Calculated properties

With SCAN+rVV10, we obtain for a neutral Ga-on-Al antisite (site 2 of 5) in GaAl5As3Sb3 in Cm (24-atom cell) a theoretical largest E_g near the Fermi energy of 0.834 eV and a theoretical electronic gap between occupied and empty levels of 0.834 eV.

With r2SCAN+D3(BJ), we obtain for the (11-20) surface of niobium zinc tin carbide Nb4ZnSnC2 in #187 (slab thickness = 7.9 Å) a D(E) averaged from about 0.2 eV below to about 0.2 eV above E_F of 0.603 states/eV per atom.

With MACE-MPA-0+D3(BJ) (machine-learned potential), we obtain for a Cu substitutional on Hf (Cu_{Hf}) in scheelite GeHfO4 (1-in-8 replacement) a substitution energy of 12.6 eV.

Calculations on an As substitutional on Mo (As_{Mo}) in scheelite-type MoO4Sr in #88 (1-in-4 replacement) with mBJ yield a total spin moment per cell of 1 μ_B and a maximum atom-resolved spin moment of 0.252 μ_B.

Calculations on a P substitutional on Sb (P_{Sb}) in Cd2O6SbY in #146 (1-in-4 replacement) with HSE yield a substitution energy of -0.5 eV.

Calculations on the sodium lithium platinum oxide Na2Li2PtO4 in #8 with MACE-MPA-0 (machine-learned potential) yield a frequency of the highest optical mode at Γ in the computed cell of 591.6 1/cm.

Calculations on the zirconium tin telluride ZrSnTe10 in #38 with r2SCAN+rVV10 (remark: doubtful: the cell and its end members may not have kept one structure) yield a mixing energy relative to ZrTe5 and SnTe5 in the Cmcm structure of 14.84 meV per atom.

With r²SCAN, we obtain for the (001) surface of scandium palladium germanide Sc3PdGe3 in #12 (slab thickness = 12.3 Å) a surface energy per unit area of 1.4 J m-2.

Calculations on a neutral Ga vacancy in Mg2InGa in P4/mmm (32-atom cell, from the pure elements) with HSE (remark: doubtful: it includes the strain energy of another functional's geometry) yield a formation energy E_f of 0.6 eV.

With r²SCAN, we obtain for the titanium nickel silicide TiNiSi4 in #12 a D(E) averaged from about 0.4 eV below to about 0.4 eV above E_F of 0.299 states/eV per atom.

Calculations on a neutral C interstitial defect (C_{i}) in Rh3Zn intermetallic in #194 (supercell size: 24 atoms, chemical potential limit: Rh-rich) with MACE-MPA-0 (machine-learned potential) yield a formation energy E_f of 0.3 eV.

Calculations on a neutral vacant C site (Va_{C}) (site 3 of 7) in titanium niobium tantalum carbide Ti2Nb3Ta2C7 in #8 (42-atom supercell, referenced to the pure elements) with DFT-LDA (remark: doubtful: it includes the strain energy of another functional's geometry) yield a formation energy E_f of 0.5 eV.

With GGA-PBEsol, we obtain for Li substituting for Fe in rhombohedral BiFeO3 in R3c (1 in 8) a substitution energy of -0.9 eV.

Calculations on a (100)-cut slab of WCo2Ni intermetallic (~9 Å thick ({110} of the parent tetragonal lattice), outermost Co replaced by Ir) with DFT-LDA yield a D(E) averaged from about 0.2 eV below to about 0.2 eV above E_F of 0.984 states/eV per atom.

With mBEEF, we obtain for Mg2Sc2Ni intermetallic in #69 a theoretical band gap of 0.0 eV.

With BEEF-vdW, we obtain for a neutral K vacancy in KMnF2Cl2 in C2/m (24-atom cell) (remark: not the ground state) a theoretical largest E_g near the Fermi energy of 0.671 eV and a theoretical electronic gap between occupied and empty levels of 0.000 eV.

Calculations on the HNSr (010) surface in #63 (slab thickness = 12.6 Å) with HISS yield a theoretical band gap of 2.2 eV.

Calculations on Sc substituting for Zr (14-fold site) in Zr3Sb4 in I4/mmm (1 in 15) with r²SCAN yield a substitution energy of -0.2 eV.

Calculations on N2S2SeY4 in #12 with AM05 yield a harmonic mean of the directional hole effective masses of 0.610 mₑ.

With GGA-PBEsol, we obtain for a (0001) film of Nb4W3 (about 13 Å thick ({111} on the underlying cubic axes), with Mo for the outermost W) an average nearest-neighbor distance of 2.667 Å, a separation of the outermost nuclei along the surface normal of 11.39 Å and a nearest-neighbour distance from a substitution site to the rest of the slab of 2.478 Å.

With r2SCAN+rVV10, we obtain for a two-dimensional crystal of nickel chloride NiCl2 in #186 (3L) an ionization potential (IP) of 7.3 eV.

With TASK, we obtain for a two-dimensional crystal of CdFO2Sb in #11 (2L) an ionization potential (IP) of 6.3 eV.

With SCAN+rVV10, we obtain for a neutral Ru vacancy in Cs2RuCl5Br in I4mm (36-atom cell, from the pure elements) (remark: doubtful: it includes the strain energy of another functional's geometry) a formation energy E_f of 3.9 eV.

With rMS-RPBEl, we obtain for neutral Bi on the Ti site (Bi_{Ti}) in CuTi2Bi3 intermetallic in #115 (calculated in a cell of 24 atoms) a D(E) averaged from about 0.4 eV below to about 0.4 eV above E_F of 0.662 states/eV per atom.

Calculations on the C4OTi5 (001) surface in #71 (slab thickness = 22.8 Å) with HSEsol (remark: doubtful: it includes the strain energy of another functional's geometry) yield a surface energy per unit area of 3.9 J m-2.

With r²SCAN, we obtain for ordered Sn0.25Si0.75Se2 in #5 a volume of 28 A^3/atom.

Calculations on the ordered Ba0.5Sr0.5Au2 (11-20) surface in #191 (slab thickness = 9.5 Å) with r²SCAN (remark: doubtful) yield a workfunction of 3.3 eV.

Calculations on Ni3B in Cmcm with GGA-PBEsol yield a volume of 9 A^3/atom. Experimentally, Ni3B (Pnma) has a volume of 9.48 Å³/atom (293 K, diffraction).

With rVV10, we obtain for a two-dimensional crystal of Mo3NbS4Se4 in #8 (1 ML) a formation enthalpy of -0.7 eV atom⁻¹.

Calculations on Cl6CsLiTe in #149 with HSE03 yield an electron band mass of 1.83 mₑ.

With GLLB-SC, we obtain for Ca6SeTe5 in #12 (remark: doubtful) an electron band mass of 0.37 mₑ.

With r²SCAN, we obtain for the (110) surface of ScIrBi intermetallic in #216 (slab thickness = 6.8 Å) a surface energy per unit area of 1.2 J m-2.